Formula  Space group  System  expt.  Theory  Remark  Result
AsAu  Imma  keeping the AuP lattice  -  DFT (PBEsol)  -  DOS within ~0.2 eV of E$_F$ 0.037 states/eV per atom
S$_2$SnZn  C2  -  -  optB88-vdW  -  directionally averaged hole effective mass (harmonic mean) 0.564 m0
ordered AlP$_{0.125}$As$_{0.625}$Sb$_{0.25}$  R3m  -  -  r2SCAN meta-GGA  -  lowest optical phonon frequency at Γ (imaginary shown as negative) 34.96 cm^-1; lattice thermal conductivity (κ$_{xx}$ + κ$_{yy}$ + κ$_{zz}$)/3 at 300 K 35.61 W/(m K); κ$_L$ (⊥ c, 300 K) 43.59 W/(m K); lattice thermal conductivity κ$_L$ along c at 300 K 19.64 W/(m K); Tr(κ$_L$)/3 at 300 K with zero isotopic mass variance 35.96 W/(m K)
Ba$_2$BiO$_6$Sc  Fm$\bar{3}$m  -  -  r2SCAN+rVV10  -  average volume per atom 14.6 Å^3/atom
ordered In$_{0.4}$Ga$_{0.4}$Al$_{0.2}$N  I$\bar{4}$m2  -  -  DFT (PBEsol)  -  K$_0$ 167 GPa
RhSi2  Fm-3m  -  -  DFT (PBEsol)  without LO-TO splitting  highest phonon wavenumber at q = 0 (without LO–TO splitting) 292 cm^-1
Ag$_4$Cu  Fmmm  -  -  HSE06 hybrid DFT  -  DOS within ~0.4 eV of E$_F$ 0.228 states/eV per atom
1T-HfS$_2$  P$\bar{3}$m1  -4.5% uniaxial deformation along [11$\bar{2}$0]  -  r2SCAN+D3(BJ)  -  average strain perpendicular to the loading direction 0.753 %
Al$_2$AsB$_2$P$_3$  P3m1  applied [0001]–[11$\bar{2}$0] shear of +4.5%  -  r2SCAN meta-GGA  -  strain energy 5.172 meV atom⁻¹; shear stress 2.220 GPa
Sn3Si3Ge2  Cm  -  -  SOGGA11  -  average volume per atom 25.9 Å^3/atom
In3PAs2  Imm2  -  -  DFT (PBEsol)  -  lowest optical phonon frequency at Γ (imaginary shown as negative) 51.42 cm^-1; lattice thermal conductivity (κ$_{xx}$ + κ$_{yy}$ + κ$_{zz}$)/3 at 300 K 29.16 W/(m K); Tr(κ$_L$)/3 at 300 K with zero isotopic mass variance 29.22 W/(m K)
MoSe$_4$Ta$_2$Te$_2$  P3m1  -3.6% uniaxial deformation along [11$\bar{2}$0]  -  r2SCAN+rVV10  without LO-TO splitting  highest phonon wavenumber at q = 0 (without LO–TO splitting) 290 cm^-1
GeSiW  I4mm  -  -  TPSS  -  average volume per atom 14.1 Å^3/atom
S$_5$SeZn$_6$  C222  -  -  r2SCAN meta-GGA  -  cell length a 5.436 Å; b-axis lattice constant 16.30 Å; lattice parameter c 5.435 Å; density 4.356 g/cm3; mean nearest-neighbor separation 2.344 Å
Cl$_4$Cs$_2$I$_2$Te  I4/mmm  P = 4.5 GPa  -  DD-RSH-CAM  -  calculated min. direct gap 2.682 eV
Ti2MoAlN2  Imm2  at 4 GPa  -  DFT (PBEsol)  -  DOS within ~0.2 eV of E$_F$ 0.636 states/eV per atom
Cd$_5$HgSe$_6$  P31m  -  -  r2SCAN meta-GGA  doubtful  κ$_L$ (⊥ c, 300 K) 1.974 W/(m K); Tr(κ$_L$)/3 at 300 K with zero isotopic mass variance 2.121 W/(m K)
AgBa$_2$Sr  P4mm  -  -  DFT (PBEsol)  -  directionally averaged resistivity–mean free path product 27.20 10⁻¹⁶ Ω m²; ρλ perpendicular to the c-axis 25.24 10⁻¹⁶ Ω m²; ρ × λ parallel to the c axis 32.22 10⁻¹⁶ Ω m²; ν (Hill average) 0.249; v$_L$ (polycrystal) 2.498 km/s; S-wave velocity of the polycrystalline material 1.444 km/s
BaLi$_2$Se$_2$  P$\bar{3}$m1  -  -  DFT (PBEsol)  -  average volume per atom 24.8 Å^3/atom
TaNbCo2Si2  P-4m2  -  -  DFT-LDA  -  calculated electronic band gap 0.93 eV
3R-AgInO$_2$  -  uniaxial strain ∥ [1$\bar{1}$00]: +2.4%, transverse dimensions constant  -  r2SCAN meta-GGA  -  strain energy 4.641 meV atom⁻¹; uniaxial tensile stress (negative in compression) 4.119 GPa
ferroelectric LiNbO3  R3c  -1% biaxial strain in the (11-20) plane  unstrained LiNbO3 (R3c): volume = 10.62 Å³/atom (293 K, diffraction)  PET-OMat-S (machine-learned potential)  -  average volume per atom 10.9 Å^3/atom
AlRu$_2$Sc$_2$  Immm  -  -  WC  -  DOS within ~0.2 eV of E$_F$ 0.687 states/eV per atom
Co$_5$Ru  Cmmm  -  -  DFT (PBEsol)  -  average volume per atom 10.8 Å^3/atom
AuBa$_2$Cu  R3m  keeping the Ba$_2$CuZn lattice  -  r2SCAN+SOC  -  DOS within ~0.2 eV of E$_F$ 0.691 states/eV per atom; mean Fermi speed 3.348 10⁵ m/s
AgAlTe$_3$Zn  Cm  -  -  PET-OMat-S+D3(BJ) (machine-learned potential)  -  lowest optical phonon frequency at Γ (imaginary shown as negative) 26.90 cm^-1
rock-salt InN  Fm$\bar{3}$m  applied [110]–[001] shear of +6.75%  unstrained InN (wurtzite, P63mc): band gap = 0.69 eV (0 K)  HSE06 hybrid DFT  -  calculated min. direct gap 1.561 eV; strain energy 24.71 meV atom⁻¹; shear stress 9.394 GPa
CdS$_3$Sr$_2$  Immm  -  -  HSE06 hybrid DFT  -  calculated electronic band gap 3.01 eV
GaO$_3$Si  P$\bar{3}$1m  applied [0001]–[11$\bar{2}$0] shear of +2.25%  -  r2SCAN meta-GGA  -  ε(0) 7.8
defect chalcopyrite CdGa2Te4  I-4  -  -  HSE06 hybrid DFT  -  calculated electronic band gap 1.93 eV
KNaLiAlH6  F-43m  -  -  DFT-LDA  -  directionally averaged hole effective mass (harmonic mean) 0.558 m0
C$_4$Mo$_2$SiZr  P3m1  -  -  BLYP  doubtful: it includes the strain energy of another functional's geometry  E$_f$ -0.06 eV/atom